First-principles data

| formula | symmetry | case | method | remark | result | measured |
|---|---|---|---|---|---|---|
| monoclinic Bi₂SO₆ | C2/c | O-site H (site 1 of 3), 8.33% H substitution | r2SCAN meta-GGA | - | a 14.58 Å; lattice parameter b 4.276 Å; cell length c 8.163 Å; average nearest-neighbor distance at the doped site 1.357 Å; relative change in volume per atom 3.692 % | - |
| cubic HfNi₄Au | F4̄3m | Ni-site Li, 1/16 substitution | r2SCAN meta-GGA | - | a 6.753 Å; average nearest-neighbor distance at the 6-coordinate dopant site 2.388 Å; relative change in volume per atom 0.187 % | - |
| monoclinic SrLaFeSnO₆ | Pc | - | r2SCAN meta-GGA | not the ground state | a 5.641 Å; lattice parameter b 5.678 Å; cell length c 9.765 Å | - |
| anti-Ruddlesden-Popper Na₄OI₂ | - | - | HSE06 hybrid DFT | - | a 4.655 Å; cell length c 16.05 Å; ρ 3.456 g/cm³; mean nearest-neighbor separation 2.575 Å; closest atom–atom distance 2.259 Å | a = 4.677, c = 16.02 Å (diffraction) |
| tetragonal CuInTe₂ (copper indium telluride) | I4̄2d | Cu-site Bi, 1/8 substitution | r2SCAN meta-GGA | - | a 6.316 Å; cell length c 12.81 Å; average nearest-neighbor distance at the 4-coordinate dopant site 3.058 Å; relative change in volume per atom 5.340 % | - |
| scheelite-type strontium molybdate | - | Mo-site Pd, 1/4 substitution | HSE06 hybrid DFT | - | a 5.410 Å; cell length c 12.12 Å; average nearest-neighbor distance at the 4-coordinate dopant site 1.794 Å; relative change in volume per atom 0.183 % | - |
| Hf₅S₇Se₃ | - | S-site Br (site 6 of 7) in a sheet, 1/14 substitution | r2SCAN meta-GGA | - | a 3.685 Å; lattice parameter b 16.04 Å; thickness between the outermost atoms 3.362 Å; average nearest-neighbor distance at the 3-coordinate dopant site 2.826 Å; relative variation of the area per atom -0.256 % | - |
| TlSe-type InGaTe₂ | I4/mcm | - | r2SCAN meta-GGA | - | a 8.546 Å; cell length c 6.785 Å | - |
| AuCu4In | F-43m | - | r2SCAN meta-GGA | - | a 6.961 Å | - |
| monoclinic ZrTa₃C₄ | C2/m | - | r2SCAN meta-GGA | - | a 10.61 Å; lattice parameter b 3.194 Å; cell length c 5.540 Å; β (conventional cell) 100.1 ° | - |
| hexagonal BaSrO₂ | P6̄m2 | - | r2SCAN meta-GGA | - | a 3.667 Å; cell length c 6.433 Å; ρ 5.695 g/cm³; mean nearest-neighbor separation 2.637 Å; closest atom–atom distance 2.614 Å | - |
| La8GeSe7 | I4/mmm | P substituting for Se (site 2 of 2), 1 in 14 | r2SCAN meta-GGA | - | a 8.673 Å; cell length c 12.28 Å; average nearest-neighbor distance at the 6-coordinate dopant site 2.976 Å; relative change in volume per atom -0.085 % | - |
| tetragonal Ba₂NiO₄ | I4/mmm | Ba-site K, 25% K substitution | r2SCAN meta-GGA | - | a 3.944 Å; cell length c 12.96 Å; average nearest-neighbor distance at the 9-coordinate dopant site 2.778 Å; relative change in volume per atom -0.620 % | - |
| tetragonal HfZr₂CrN₄ | I4̄m2 | - | r2SCAN meta-GGA | - | a 4.513 Å; cell length c 8.953 Å | - |
| AgGaSe2 | P-4m2 | - | r2SCAN meta-GGA | - | a 3.953 Å; cell length c 6.347 Å | - |
| BaMgCu2 | P63/mmc | Ag substituting for Cu, 1 in 16 | r2SCAN meta-GGA | - | a 4.557 Å; cell length c 11.18 Å; average nearest-neighbor distance at the 6-coordinate dopant site 2.764 Å; relative change in volume per atom 1.057 % | - |
| rhombohedral Y₃ScO₆ | R3̄ | Y-site In, 1/12 substitution | HSE06 hybrid DFT | - | a 9.394 Å; cell length c 10.93 Å; average nearest-neighbor distance at the 6-coordinate dopant site 2.229 Å; relative change in volume per atom -0.722 % | - |
| rhombohedral Zn₄S₃Te | R3m | Te-site Cl (site 2 of 2), 1/6 substitution | r2SCAN meta-GGA | - | a 3.936 Å; cell length c 78.00 Å; average nearest-neighbor distance at the 4-coordinate dopant site 2.745 Å; relative change in volume per atom 0.587 % | - |
| Mg2Si2PAs3 | P1 | - | HSE06 hybrid DFT | - | a 5.841 Å; lattice parameter b 5.880 Å; cell length c 6.682 Å; ρ 3.306 g/cm³; mean nearest-neighbor separation 2.366 Å; mean nearest-neighbour (NN) distance of silicon for a coordination number of 4 2.328 Å | - |
| tetragonal Zr₅Ti₂N₇ | I4/mmm | Zr-site Ta (site 2 of 3), 4% Ta substitution | r2SCAN meta-GGA | - | a 3.183 Å; cell length c 31.47 Å; average nearest-neighbor distance at the 6-coordinate dopant site 2.229 Å; relative change in volume per atom -0.431 % | - |
| tetragonal CoAl₅ | I4/mcm | Co-site Mn, 1/4 substitution | DFT (PBEsol) | - | a 6.207 Å; cell length c 9.577 Å; average nearest-neighbor distance at the 10-coordinate dopant site 2.517 Å; relative change in volume per atom 0.847 % | - |
| KAuCdS2 | P2/c | - | HSE06 hybrid DFT | - | a 5.587 Å; lattice parameter b 6.989 Å; cell length c 7.156 Å | - |
| B20 nickel monosilicide | P2₁3 | Si-site Al, 1/16 substitution | r2SCAN meta-GGA | - | a 4.468 Å; average nearest-neighbor distance at the 7-coordinate dopant site 2.455 Å; relative change in volume per atom 0.214 % | - |
| rhombohedral Cu₃NbS₃Se | R3m | Cu-site Mg, 1/12 substitution | r2SCAN meta-GGA | - | a 7.989 Å; cell length c 9.484 Å; average nearest-neighbor distance at the 6-coordinate dopant site 2.661 Å; relative change in volume per atom 2.442 % | - |